[PET-OMat-S (machine-learned potential)] SnAlMn (Pnma), (001)-plane biaxial strain: +1.6%: volume = 16.0 Å³ per atom
[HISS] AuFe4Zr (F-43m), (001)-plane biaxial strain: -0.5%: density of states within about 0.2 eV of the Fermi level = 0.399 states/eV per atom, spin polarisation near the Fermi level = 17.83 %, largest spin moment on one atom = 3.109 μB, energy relative to the unstrained cell = 0.328 meV/atom, mean in-plane stress, positive in tension = -0.947 GPa
[DFT-r2SCAN] MgIn2SnN4 (I-42m): mean electron effective mass = 0.09 electron masses
[DFT-HSE06] Pb2TeBr2 (R-3m): calculated band gap = 2.24 eV
[rVV10] ZrMoSe3Te (P3m1): density of states within about 0.2 eV of the Fermi level = 0.381 states/eV per atom, shear modulus (Hill average) = 17.59 GPa, Young's modulus (Hill average) = 46.30 GPa, elastic constant C11 = 111.4 GPa, elastic constant C12 = 47.35 GPa, elastic constant C13 = 13.48 GPa
[DFT (LDA)] CuPd3Fe2 (P4/mmm): density of states within about 0.2 eV of the Fermi level = 0.711 states/eV per atom, spin polarisation near the Fermi level = -56.48 %, largest spin moment on one atom = 3.115 μB
[r2SCAN+D3(BJ)] NiTe (R-3m), uniaxially strained by +1% along [1-100]: lowest optical phonon at the zone centre (negative if imaginary) = 80.47 cm⁻¹
[DFT-PBEsol] Al3Au4 (I4/mmm): elastic constant C33 = 264.9 GPa, elastic constant C44 = 43.86 GPa, Poisson's ratio (Hill average) = 0.370
[PET-OMat-S (machine-learned potential)] RuTiZr (I4mm): lowest optical phonon at the zone centre (negative if imaginary) = 162.0 cm⁻¹
[DFT-r2SCAN] Ca3Al2O6 (I4/mmm): volume = 11.5 Å³ per atom [lab value: Ca3Al2O6 (Pm-3m): volume = 13.43 Å³/atom (diffraction)]
[DFT-PBEsol] Ag2SrGeS4 (I222): lowest optical phonon at the zone centre (negative if imaginary) = 50.09 cm⁻¹
[DFT-PBEsol] PbSnSe2 (P4/mmm), -0.8% biaxial strain in the (001) plane: energy relative to the unstrained cell = 1.744 meV/atom, mean in-plane stress, positive in tension = -1.262 GPa
[DFT-PBEsol] HgMg3O4 (C2/m): volume = 10.7 Å³ per atom
[MACE-MPA-0 (machine-learned potential)] Bi4Au3CuAg4 (I-42m), keeping the Ag4CuAu3Sb4 lattice (remark: without LO-TO splitting): highest zone-center phonon frequency = 140 cm⁻¹
[DFT-PBEsol] CdNaP (P6_3/mmc): shear modulus (Hill average) = 19.82 GPa, Young's modulus (Hill average) = 50.23 GPa, elastic constant C11 = 115.9 GPa, elastic constant C12 = 61.70 GPa, elastic constant C13 = 16.08 GPa
[DFT-r2SCAN] CuSn2 (Fm-3m), on the lattice of IrSn2: mean distance to the nearest neighbour = 2.758 Å, mean distance from the Cu site to its 8 nearest neighbours = 2.758 Å